{"compound": "monoclinic O2Si", "space_group": "C2", "method": "PET-OMat-S (machine-learned potential)", "volume per atom [Å^3/atom]": 17.5, "experiment": "O2Si (P3221): volume = 12.54 Å³/atom (diffraction)"}
{"compound": "hexagonal BP", "space_group": "P63/mmc", "method": "GFN1-xTB (tight binding)", "volume per atom [Å^3/atom]": 15.7, "experiment": "BP (F-43m): volume = 11.68 Å³/atom (diffraction)"}
{"compound": "orthorhombic Ge2HfSi2Ti", "space_group": "F222", "system": "(001)-plane biaxial strain: -2.4%", "method": "PBE", "volume per atom [Å^3/atom]": 15.5}
{"compound": "2H beta-GaSe", "method": "revPBE+D3(BJ)", "volume per atom [Å^3/atom]": 24.1, "experiment": "volume = 24.13 Å³/atom (diffraction)"}